Simulation summary

According to PBE+D3, thortveitite-type indium disilicate (under uniaxial strain of +1.2% in the [100] direction) has an E(ε) − E(0) of 1.054 meV per atom and a uniaxial normal stress (compression negative) of 2.272 GPa.
Measurements on Ba2YNbO6 (Fm-3m) find a band gap of 3.8 eV (powder, diffuse reflectance). At the LDA level, cubic double perovskite BYNO shows a computed energy gap of 3.08 eV.
At the HSE06@PBE level, SrAl2HfO6 in P4/mmm shows a computed energy gap of 3.95 eV.
According to PBE, La2Mn17C2 in C2/m, monoclinic has a formation energy of 0.01 eV/atom.
According to PBE+U, a sheet of manganese phosphorus trisulfide (MnPS3) (remark: not the ground state) has a largest atomic spin magnetic moment of 4.567 Bohr magnetons.
According to PBE, Pd2ZnBi in Fm-3m, cubic (fixed Pd2AgBi cell) has a single-crystal elastic constant C44 of 17.22 GPa, a ν (Hill average) of 0.425, a longitudinal wave velocity of the polycrystalline aggregate of 3.252 km s⁻¹, a polycrystalline transverse sound velocity of 1.174 km s⁻¹ and an elastic Debye temperature θD of 149.0 K.
According to EAM (force field), FePd3Cu3Al in P-4m2 (+1.6% biaxial strain in the (001) plane) has a mean atomic volume of 13.8 Å³ per atom.
According to PET-MAD-S 1.6+D3(BJ) (machine-learned potential), In4TeSe2S in P3m1, trigonal has a mean atomic volume of 29.8 Å³ per atom.